First-principles data

DFT (PBEsol) gives LaAuO2 in R-3m (biaxially strained by +0.5% in the (0001) plane) (remark: without LO-TO splitting) an ω_max(Γ) of 641 cm-1. DFT (PBEsol) gives TaZr2W2Mo in Amm2 (remark: without LO-TO splitting) an ω_max(Γ) of 242 cm-1. PET-MAD-S 1.6 (machine-learned potential) gives Cu4Si in I4/m (under uniaxial strain of +0.75% in the [001] direction) (remark: without LO-TO splitting) an ω_max(Γ) of 276 cm-1. DFT (r2SCAN) predicts that Na2TlInF6 in R3 (+4.5% [0001]/[11-20] shear strain) (remark: without LO-TO splitting) has an ω_max(Γ) of 472 cm-1. Experimentally, unstrained SiC (3-layer polytype, F-43m) has a highest zone-centre phonon of 795 cm⁻¹ (Raman). WC predicts that carborundum (SiC) in P3m1 (biaxially strained by +3% in the (11-20) plane) (remark: without LO-TO splitting) has an ω_max(Γ) of 865 cm-1. Experimentally, unstrained GdVO4 (I41/a) has a highest zone-centre phonon of 830 cm⁻¹ (Raman). DFT (PBEsol) predicts that GdVO4 in P4/nbm (-3% uniaxial strain along [110]) (remark: without LO-TO splitting) has an ω_max(Γ) of 803 cm-1. PET-MAD-S 1.6 (machine-learned potential) gives Tl2CaGeS4 in I-42m (remark: without LO-TO splitting) an ω_max(Γ) of 358 cm-1. rVV10 gives Ta2O5 in Pmmn (on the lattice of V2O5) (remark: without LO-TO splitting) an ω_max(Γ) of 1081 cm-1. DFT (r2SCAN) gives LuAl in Pm-3m (under uniaxial strain of -1.6% in the [001] direction) (remark: without LO-TO splitting) an ω_max(Γ) of 245 cm-1. Experimentally, MgScAlO4 (alloy, R-3m) has a highest zone-centre phonon of 840 cm⁻¹ (polarised Raman scattering). DFT (r2SCAN) predicts that MgScAlO4 in Imma (remark: without LO-TO splitting) has an ω_max(Γ) of 693 cm-1. DFT (PBEsol) gives AuZn5 in P-62m (at a pressure of 10 GPa) (remark: without LO-TO splitting) an ω_max(Γ) of 242 cm-1. DFT (PBEsol) predicts that TaNi2Al in Fm-3m (biaxially strained by +0.5% in the (001) plane) (remark: without LO-TO splitting) has an ω_max(Γ) of 307 cm-1. DFT (PBEsol) gives In6AlAs6Sb in R3m (at a pressure of 1 GPa) (remark: without LO-TO splitting) an ω_max(Γ) of 350 cm-1. DFT (PBEsol) gives RhPt2Zn in P4/mmm (remark: without LO-TO splitting) an ω_max(Γ) of 217 cm-1. DFT (r2SCAN) predicts that CaGa2SiN4 in I-42m (at a pressure of 6 GPa) (remark: without LO-TO splitting) has an ω_max(Γ) of 874 cm-1. PET-OMAD-S+D3(BJ) (machine-learned potential) gives LaTeO in I4/mmm (remark: without LO-TO splitting) an ω_max(Γ) of 385 cm-1. DFT (r2SCAN) gives Ir5Pt in Cmmm (remark: without LO-TO splitting) an ω_max(Γ) of 196 cm-1. DFT (r2SCAN) gives SrAgIn in Imm2 (remark: without LO-TO splitting) an ω_max(Γ) of 136 cm-1. Measurements on unstrained LuVO4 (I41/amd) find a highest zone-centre phonon of 901 cm⁻¹ (Raman). DFT (r2SCAN) predicts that zircon-type LuVO4 in I41/amd (+2.4% uniaxial strain along [001], other dimensions held) (remark: without LO-TO splitting) has an ω_max(Γ) of 904 cm-1. WC gives Cd2PtAg in P4/mmm (remark: without LO-TO splitting) an ω_max(Γ) of 174 cm-1. PET-OMat-S (machine-learned potential) predicts that YAg2Zn2 in I4/mmm (biaxially strained by -1.2% in the (110) plane) (remark: without LO-TO splitting) has an ω_max(Γ) of 234 cm-1. DFT (r2SCAN) predicts that Li3Sc3Ag3Al2Ga in Imm2 (biaxially strained by +0.5% in the (001) plane) (remark: without LO-TO splitting) has an ω_max(Γ) of 396 cm-1. Experiment gives unstrained ZnAl2O4 (Fd-3m) a highest zone-centre phonon of 758 cm⁻¹ (single crystal, Raman). DFT (PBEsol) predicts that gahnite (zinc aluminate) (biaxially strained by -2% in the (110) plane) (remark: without LO-TO splitting) has an ω_max(Γ) of 777 cm-1. PET-OMAD-S (machine-learned potential) predicts that D019 Zr3Al (remark: without LO-TO splitting) has an ω_max(Γ) of 269 cm-1. DFT (r2SCAN) gives GaAl3BP5 in R3m (-1% biaxial strain in the (0001) plane) (remark: without LO-TO splitting) an ω_max(Γ) of 725 cm-1. PET-OMat-S (machine-learned potential) gives La2Co3Ge in R-3m (fixed La2Rh3Ge cell) (remark: without LO-TO splitting) an ω_max(Γ) of 164 cm-1. vdW-DF-cx gives VMn2 in I4/mmm (remark: without LO-TO splitting) an ω_max(Γ) of 345 cm-1. DFT (r2SCAN) gives AlTeS in Cmcm (at 4.5 GPa) (remark: without LO-TO splitting) an ω_max(Γ) of 383 cm-1. B3LYP+SOC predicts that RbAlPH in P63mc (biaxially strained by +1.5% in the (0001) plane) (remark: without LO-TO splitting) has an ω_max(Γ) of 1679 cm-1. As measured, unstrained SiO2 (rutile (stishovite), P42/mnm) has a highest zone-centre phonon of 967 cm⁻¹ (Raman scattering). DFT (r2SCAN) predicts that SiO2 in P21/c (-2.4% biaxial strain in the (001) plane) (remark: without LO-TO splitting) has an ω_max(Γ) of 1212 cm-1. hybrid DFT (HSE06) predicts that TaW3Mo4 in Pmmm (biaxially strained by -0.75% in the (100) plane) (remark: without LO-TO splitting) has an ω_max(Γ) of 283 cm-1. PET-OMat-S (machine-learned potential) predicts that Mg3Ti3In2 in Amm2 (remark: without LO-TO splitting) has an ω_max(Γ) of 282 cm-1.